Calculated properties

* Zn₇MgS₇Se (space group P3m1, no. 156): PBEsol+D3(BJ) calculated widest gap near the Fermi level 1.831 eV, calculated gap between filled and empty levels 1.831 eV
* SnCd₂Br₆ (space group C2/m, no. 12), In-on-Cd substitution, substituted fraction x = 1/8: HSE06+D3(BJ) calculated widest gap near the Fermi level 1.094 eV, calculated gap between filled and empty levels 0.929 eV, net spin moment of the cell 1 μB, largest spin moment on one atom 0.393 μB
* stannite CdCu₂GeSe₄, Pb-on-Cd substitution, substituted fraction x = 1/4: B1WC calculated widest gap near the Fermi level 0.398 eV, calculated gap between filled and empty levels 0.398 eV [lab value: undoped CdCu2GeSe4 (α, stannite type, I-42m): band gap 1.2 eV]
* BaRuO4F (space group C2/m), Os substituting for Ru, 1 in 4: HSE06 (remark: doubtful: the cells may be in different spin or electronic states, so their differences needn't come from the stated change) calculated widest gap near the Fermi level 1.977 eV, calculated gap between filled and empty levels 0.835 eV
* AgInSe2 (space group R-3m): HSE06 calculated widest gap near the Fermi level 0.279 eV, calculated gap between filled and empty levels 0.279 eV [lab value: AgInSe2 (I-42d): band gap 1.18 eV]
* MgCd7Te8 (space group Fmm2): HSE06 calculated widest gap near the Fermi level 1.715 eV, calculated gap between filled and empty levels 1.715 eV
* Cd2HgZnS4 (space group P1): HSE12s calculated widest gap near the Fermi level 1.824 eV, calculated gap between filled and empty levels 1.824 eV
* orthorhombic MnCsO₄ (space group Pnma, no. 62), Re-on-Mn substitution, substituted fraction x = 1/4: HSE06 calculated widest gap near the Fermi level 3.762 eV, calculated gap between filled and empty levels 3.762 eV
* HfLa₂CaO₆ (space group R3, no. 146), Bi-on-Hf substitution, substituted fraction x = 1/4: r2SCAN0 calculated widest gap near the Fermi level 2.810 eV, calculated gap between filled and empty levels 2.108 eV, net spin moment of the cell 1 μB, largest spin moment on one atom 0.178 μB
* CdI2, sheet: HSE03 calculated widest gap near the Fermi level 3.264 eV, calculated gap between filled and empty levels 3.264 eV
* AlGaIn₂As₄ (space group P3m1, no. 156): HSE06 calculated widest gap near the Fermi level 0.724 eV, calculated gap between filled and empty levels 0.724 eV
* H₂MnOCl₂ (space group Pnma, no. 62), P-on-O substitution, 25% P doping: r2SCAN (remark: doubtful: the moment doesn't fit the electron count, so bands are partly filled on this k-mesh) calculated widest gap near the Fermi level 0.776 eV, calculated gap between filled and empty levels 0.000 eV
* Mg₂GeO₄ (space group I4₁/amd, no. 141), Mo-on-Ge substitution, substituted fraction x = 1/4: r2SCAN0 (remark: doubtful) calculated widest gap near the Fermi level 3.359 eV [lab value: Mg2GeO4 (spinel, Fd-3m): optical gap 5.1 eV (film, spectroscopic ellipsometry)]
* Chevrel-phase Mo₃S₄, F-on-S substitution (4-fold site), substituted fraction x = 1/16: r2SCAN calculated widest gap near the Fermi level 0.535 eV, calculated gap between filled and empty levels 0.000 eV [lab value: undoped Mo3S4 (Mo6PbS8 type, R-3): band gap 0 eV (a metal, no gap)]
* GaSc₃O₆ (space group R-3, no. 148): M05 calculated widest gap near the Fermi level 7.157 eV, calculated gap between filled and empty levels 7.157 eV
* HfRaS₃ (space group Amm2, no. 38), neutral O at an interstitial site, cell size N_atoms = 30: DSH calculated widest gap near the Fermi level 1.767 eV, calculated gap between filled and empty levels 1.767 eV
* Ni₂AgAsO₆ (space group R3, no. 146), neutral vacancy on the As sublattice, cell size N_atoms = 40: HSE06 (remark: doubtful) calculated widest gap near the Fermi level 0.802 eV, calculated gap between filled and empty levels 0.802 eV, net spin moment of the cell 9 μB, largest spin moment on one atom 1.720 μB
* AlVSc₂O₆ (space group R3, no. 146): HSE06 (remark: doubtful) calculated widest gap near the Fermi level 3.040 eV
* AgScSe₂ (space group R3m, no. 160): PBEsol calculated widest gap near the Fermi level 0.664 eV, calculated gap between filled and empty levels 0.664 eV
* ZnBeTe₂ (space group Cm, no. 8), neutral vacancy on the Te sublattice (site 3 of 4), cell size N_atoms = 32: DD-RSH-CAM calculated widest gap near the Fermi level 2.518 eV, calculated gap between filled and empty levels 2.518 eV
* Mo₂WS₃Se₃ (space group P3m1, no. 156), vanadium-on-Mo substitution (next to 3 S and 3 Se), substituted fraction x = 1/8: r2SCAN+D3(BJ) (remark: doubtful) calculated widest gap near the Fermi level 0.297 eV
* MgGeO₃ ilmenite, Si-on-Mg substitution, substituted fraction x = 1/8: HSE06 calculated widest gap near the Fermi level 3.598 eV, calculated gap between filled and empty levels 2.275 eV [lab value: undoped MgGeO3 (Pbca): optical gap 5.68 eV (polycrystal, 295 K, diffuse reflectance)]
* KLi2AcBi2 (space group P-3m1), Pd substituting for Li, 1 in 8: HSE06 calculated widest gap near the Fermi level 0.655 eV, calculated gap between filled and empty levels 0.000 eV
* Ag3PSe4 (space group Pmn21): HSE06 calculated widest gap near the Fermi level 1.310 eV, calculated gap between filled and empty levels 1.310 eV
* Cd5HgS4Te2 (space group P1): HSE06 calculated widest gap near the Fermi level 0.810 eV, calculated gap between filled and empty levels 0.810 eV
* Ca2Nb2O7 (space group Fd-3m), Sn substituting for Nb, 1 in 8: HSE06 calculated widest gap near the Fermi level 3.067 eV, calculated gap between filled and empty levels 0.000 eV, net spin moment of the cell 1 μB, largest spin moment on one atom 0.246 μB [lab value: undoped Ca2Nb2O7 (phase not stated): band gap 4.3 eV (powder)]
* BiSb₂GaSe₆, Cd-on-Ga substitution in a sheet, substituted fraction x = 1/4: HSE06 calculated widest gap near the Fermi level 0.981 eV, calculated gap between filled and empty levels 0.000 eV
* Al₂SrTe₄ (space group Cccm, no. 66): HSE06 calculated widest gap near the Fermi level 2.271 eV, calculated gap between filled and empty levels 2.271 eV
* skutterudite IrP₃ (space group Im-3, no. 204), As-on-P substitution, substituted fraction x = 1/24: HISS+SOC calculated widest gap near the Fermi level 1.016 eV, calculated gap between filled and empty levels 1.016 eV
* SnPtLaLi (space group F-43m, no. 216), Ir-on-Pt substitution, substituted fraction x = 1/8: BLYP calculated widest gap near the Fermi level 0.656 eV, calculated gap between filled and empty levels 0.000 eV
* MgZnGa4O8 (space group R3m), neutral Zn-on-Mg antisite, 56-atom cell: DD-r2SCANH calculated widest gap near the Fermi level 5.028 eV, calculated gap between filled and empty levels 5.028 eV [lab value: undoped Zn0.5Mg0.5Ga2O4 (alloy, spinel, Fd-3m): optical gap 4.75 eV (single crystal, pseudo-direct, optical absorption)]
* Hg₂CdS₃ (space group Cm, no. 8), neutral Hg-on-S antisite (next to 1 Cd and 3 Hg), cell size N_atoms = 30: HSE06 calculated widest gap near the Fermi level 1.476 eV